With r2SCAN, we obtain for Ti4FeAu3 [P4/mmm] (+0.75% biaxial strain in the (110) plane) a calculated band gap of 0.0 eV.

With PBEsol, we obtain for orthorhombic Zr₂TiPt₄Si₄ [Immm, No. 71] (+2.4% uniaxial strain parallel to [010]) a DOS within ~0.4 eV of E_F of 0.414 states/eV per atom, a total energy per atom referenced to zero strain of 6.346 meV per atom and an applied uniaxial stress (σ > 0 for tension) of 5.345 GPa.

Calculations on Sc5BiSe4 [Immm] (-1% biaxial strain in the (001) plane) with PBEsol yield a DOS within ~0.2 eV of E_F of 0.547 states/eV per atom, a total energy per atom referenced to zero strain of 1.892 meV per atom and a mean biaxial stress (tension positive) of -1.524 GPa.

Calculations on trigonal InB₂P₂Sb [P3m1, No. 156] with PET-OMAD-S (machine-learned potential) yield an elastic tensor component C44 of 45.49 GPa, a polycrystalline Poisson's ratio ν (Hill average) of 0.274, a Vickers hardness (empirical model) of 7.323 GPa, a polycrystalline longitudinal elastic wave velocity v_l of 5.596 km s⁻¹, a polycrystalline shear wave velocity of 3.124 km s⁻¹ and a Debye temperature (elastic) of 396.4 K.

With rev-vdW-DF2, we obtain for rhombohedral Ge₂BiNbO₆ [R3, No. 146] a calculated band gap of 2.1 eV.

With optB88-vdW, we obtain for tetragonal ordered Hg₀.₂Zn₀.₈S [I4̄, No. 82] a mean atomic volume of 21 Å³/atom.

Calculations on t-HfO₂ with PBEsol yield a mean atomic volume of 11 Å³/atom. As measured, HfO2 (P21/c) has a volume of 11.53 Å³/atom (diffraction).

With PET-OMAD-S+D3(BJ) (machine-learned potential), we obtain for monoclinic AsOF [P2₁, No. 4] (biaxially strained by +0.5% in the (010) plane) a mean atomic volume of 15 Å³/atom.

With PBEsol, we obtain for a free-standing 2D crystal of VS₂ (lattice fixed to that of TaS₂) an average nearest-neighbor distance of 2.374 Å, a thickness between the outermost atoms of 2.785 Å and a mean bond length between the V site and its 6 nearest neighbours of 2.374 Å.

With HSE06, we obtain for trigonal Ru₃RhCo₆ [P3m1, No. 156] (+4.5% uniaxial strain parallel to [11̄00]) a calculated band gap of 0.0 eV.

With HSE06, we obtain for HgTe [P3221] (-2.4% uniaxial strain along [0001]) a photon energy at which the absorption coefficient reaches 10 μm⁻¹ of 2.357 eV, a reflectivity at 589 nm of 35.95 %, an optical constant n at 589 nm of 3.987, a k (589 nm) of 0.167, an optical constant n at 193 nm of 1.075 and a k (193 nm) of 1.696. Experimentally, unstrained HgTe (F-43m) has a refractive index of 3.7.

With HSE06, we obtain for tetragonal ZrPt₅Co₂ [I4/mmm, No. 139] (↑↓↑↓ spin stacking of (001) planes) a magnetic moment of 0.0 μB/atom.

Calculations on tetragonal LiAgPbN₂ [P4̄m2, No. 115] with SevenNet-l3i5 (machine-learned potential) yield a mean atomic volume of 16 Å³/atom.

With PBEsol, we obtain for VRuPd2 [P4/mmm] (on the lattice of VRuCo2) an elastic tensor component C13 of 478.5 GPa, an elastic tensor component C33 of 809.4 GPa, an elastic tensor component C44 of 340.4 GPa, a polycrystalline Poisson's ratio ν (Hill average) of 0.319, a polycrystalline longitudinal elastic wave velocity v_l of 8.167 km s⁻¹ and a polycrystalline shear wave velocity of 4.210 km s⁻¹.

With AM05, we obtain for orthorhombic BaSrMg₅Cu₅ [Pmmm, No. 47] (remark: doubtful: it includes the strain energy of another functional's geometry) an enthalpy of formation of 0.0 eV/atom.

With HSE06, we obtain for Cs2AgBr7 [I4/mmm] a mean atomic volume of 39 Å³/atom.

Calculations on Ta2W2S7Te [P3m1] with rev-vdW-DF2 yield an enthalpy of formation of -0.9 eV/atom.

Calculations on monoclinic ordered ScNbFeSi₀.₅Ge₁.₅ [Cm, No. 8] (biaxially strained by +1.5% in the (100) plane) with HSE06 yield a DOS within ~0.2 eV of E_F of 0.438 states/eV per atom, a total energy per atom referenced to zero strain of 6.076 meV per atom and a mean biaxial stress (tension positive) of 4.093 GPa.

Calculations on rhombohedral NaAlS₂ [R3̄m, No. 166] with PET-OMat-S (machine-learned potential) (remark: doubtful: the cell is unstable against strain in DFT) yield an elastic tensor component C11 of 98.63 GPa, an elastic tensor component C12 of 29.48 GPa, an elastic tensor component C13 of 11.41 GPa, an elastic tensor component C33 of 170.8 GPa and an elastic tensor component C44 of -11.87 GPa.

With LC-ωPBE, we obtain for HgZn2Cd2STe4 [P1] a calculated band gap of 6.0 eV.

Calculations on β-Ti with r2SCAN (remark: doubtful: the cell is unstable against strain in DFT) yield an elastic tensor component C11 of 86.95 GPa, an elastic tensor component C12 of 123.2 GPa and an elastic tensor component C44 of 43.11 GPa.

Calculations on trigonal Ni₂SnCuIn₂ [P3m1, No. 156] with PBEsol yield a DOS within ~0.2 eV of E_F of 0.575 states/eV per atom.

Calculations on Ba2AgSbO6 [I4/m] (-1.2% uniaxial strain along [001]) with HSE06 (remark: doubtful: two programs disagree under PBEsol) yield a harmonic mean of the directional hole effective masses of 1.821 m₀.

With r2SCAN, we obtain for orthorhombic CaRhIn [Pnma, No. 62] an enthalpy of formation of -0.6 eV/atom.